Task: estimate the DFT (LDA) result for triclinic ordered Al0.75Ga0.25O (P1) (ε_[001] = -1.2%, uniaxial).
Answer: calculated band gap 2.44 eV

Task: estimate the DFT-PBEsol result for orthorhombic vanadium tungsten niobium silicide VW2NbSi4 (Pmm2) (remark: doubtful: it relaxed to a cell whose proportions differ from the given one's by over 8%).
Answer: volume 14.4 Å³/atom

Task: estimate the PBE0 result for tetragonal Mg4AsSe2Cl (I4/mmm).
Answer: elastic constant C44 36.64 GPa, highest zone-centre vibration of the computed cell 279.5 cm⁻¹, Poisson's ratio (Hill average) 0.241, longitudinal speed of sound in a polycrystal 5.212 km/s, transverse speed of sound in a polycrystal 3.046 km/s and elastic Debye temperature 366.5 K

Q: What does DFT-PBEsol give for orthorhombic intermetallic Ba2Cu3Ga (Pmm2)?
A: The density of states within about 0.2 eV of the Fermi level is 0.611 states/eV per atom, the shear modulus (Hill average) is 15.37 GPa, the Young's modulus (Hill average) is 41.28 GPa, the Poisson's ratio (Hill average) is 0.343, the longitudinal speed of sound in a polycrystal is 3.239 km/s and the transverse speed of sound in a polycrystal is 1.584 km/s.

Task: estimate the r²SCAN+D3(BJ) result for monoclinic C2BiO3 (C2/m) (-0.8% biaxial strain parallel to (100)) (remark: without LO-TO splitting).
Answer: highest zone-center phonon 1820 cm-1

Q: What does DFT (LDA) give for trigonal Hg2Zn4S3Se3 (P3m1) (ε_[0001] = +1%, uniaxial)?
A: The volume is 22.0 Å³/atom.

Q: What does HISS give for CaPtSiGe2 (I4mm) (+2.4% biaxial strain in the (110) plane, other dimensions held) (remark: without LO-TO splitting)?
A: The highest zone-center phonon is 340 cm-1.

Q: What does DFT (r2SCAN) give for rhombohedral cesium potassium beryllium arsenide Cs2K2BeAs2 (R-3m)?
A: The volume is 39.2 Å³/atom.

Task: estimate the DFT (r2SCAN) result for hexagonal intermetallic PtNi5 (P-6m2) (-1.5% biaxial strain parallel to (0001)) (remark: doubtful: the run may have ended in a false, metastable or unconverged electronic or spin state).
Answer: lowest optical phonon at the zone centre (negative if imaginary) -295.2 cm⁻¹

Q: What does DFT (r2SCAN) give for tetragonal intermetallic MgScZr (I4mm)?
A: The resistivity at 300 K is 43.4 μΩ cm.

Q: What does DFT (r2SCAN) give for cubic intermetallic PdAl2 (Fm-3m) (+3.6% equibiaxial strain in (001), other strain components zero)?
A: The mean distance to the nearest neighbour is 2.618 Å, the shortest distance from Pd to its first shell of neighbours is 2.618 Å and the longest distance from Pd to its first shell of neighbours is 2.618 Å.

Task: estimate the DFT (r2SCAN) result for sphalerite-type CdSe (+2.4% biaxial strain parallel to (110)).
Answer: energy relative to the unstrained cell 7.537 meV/atom and mean in-plane stress, positive in tension 1.872 GPa

Task: estimate the PET-OMat-S (machine-learned potential) result for tetragonal rubidium cesium magnesium bromide RbCsMgBr4 (I4mm).
Answer: formation energy -1.79 eV/atom

When MgGeO3 (R-3) is measured, the highest zone-centre phonon is 722 cm⁻¹ (powder, Raman and infrared spectroscopy).
Q: What does DFT-PBEsol give for ilmenite-type MgGeO3 (R-3) (remark: without LO-TO splitting)?
A: The highest zone-center phonon is 686 cm-1.

Q: What does DFT-PBEsol give for monoclinic tin tantalum niobium oxide SnTaNbO6 (Cm) (-1% biaxial strain parallel to (001))?
A: The energy relative to the unstrained cell is 1.825 meV/atom and the mean in-plane stress, positive in tension is -2.012 GPa.

Measurements on GeO2 (P42/mnm) find a volume of 9.26 Å³/atom (diffraction).
Q: What does MACE-MPA-0 (machine-learned potential) give for GeO2 (C2)?
A: The volume is 17.1 Å³/atom.

Q: What does HSE12 give for monoclinic intermetallic ZnAu2Sn (Pm)?
A: The calculated band gap is 0.00 eV.

Task: estimate the revPBE0 result for BeAu2SiTe4 (I-4) (on the lattice of BeAg2SiTe4).
Answer: calculated band gap 1.50 eV

Task: estimate the PET-OMAD-S (machine-learned potential) result for Cu2GeSe2Te (Imm2).
Answer: bulk modulus 63 GPa

Task: estimate the MACE-MPA-0 (machine-learned potential) result for orthorhombic InGa2SbAs4 (Pmm2) (at the lattice parameters of InGa2AlAs4) (remark: without LO-TO splitting).
Answer: highest zone-center phonon 279 cm-1

Task: estimate the optB86b-vdW result for rhombohedral intermetallic Nb3Ta2Mo2 (R-3m) (at the lattice parameters of Nb3W2Mo2).
Answer: density of states within about 0.2 eV of the Fermi level 0.883 states/eV per atom

Q: What does DFT (r2SCAN) give for orthorhombic intermetallic TiAuAl (Immm)?
A: The calculated band gap is 0.00 eV.

Task: estimate the hybrid DFT (HSE06) result for orthorhombic intermetallic Nb5Mo (Cmmm).
Answer: lowest optical phonon at the zone centre (negative if imaginary) 117.5 cm⁻¹

Q: What does DFT (LDA) give for monoclinic Li2YSbSe4 (P2/m)?
A: The calculated band gap is 0.99 eV.

Task: estimate the DFT-PBEsol result for rhombohedral scandium lithium sulfide ScLiS2 (R3m).
Answer: calculated smallest direct gap 2.329 eV

Task: estimate the DFT (r2SCAN) result for cubic intermetallic MgInCu4 (F-43m).
Answer: electron-phonon coupling constant λ 0.361 and electrons' mean free path at 300 K 10.99 nm

Q: What does DFT-PBEsol give for trigonal potassium silver tin fluoride KAgSnF6 (P312)?
A: The calculated smallest direct gap is 2.317 eV.

Experimentally, unstrained NiSi (Pnma) has a band gap of 0 eV (metallic, no gap).
Q: What does rev-vdW-DF2 give for MnP-type NiSi (Pnma) (+1.5% uniaxial strain along [010])?
A: The calculated band gap is 0.00 eV.

Task: estimate the hybrid DFT (HSE06) result for tetragonal intermetallic SrMg2Bi2 (I4/mmm) (+1% biaxial strain parallel to (001)).
Answer: calculated band gap 0.28 eV

When unstrained NbPt3 (P21/m) is measured, the volume is 15.35 Å³/atom (diffraction).
Task: estimate the hybrid DFT (HSE06) result for NbPt3 (Pm-3m) (-0.5% biaxial strain in the (001) plane).
Answer: volume 15.5 Å³/atom

Q: What does r²SCAN+rVV10 give for monoclinic lanthanum aluminum tantalum oxide LaAlTa2O8 (P2/m)?
A: The volume is 12.2 Å³/atom.

Q: What does hybrid DFT (HSE06) give for tetragonal hafnium titanium aluminum boride HfTi2AlB (P4/mmm)?
A: The volume is 16.4 Å³/atom.